Experiment gives unstrained Co2Al5 (P63/mmc) a volume of 13.67 Å³/atom (diffraction). MEAM (force field) gives Co2Al5 (P63/mmc) (biaxial ε_∥ = +1.6%, (0001) plane) a cell volume per atom of 14 Å3/atom.
PBE+U gives EuRh2Zn10 (Cmcm) a cell volume per atom of 16 Å3/atom.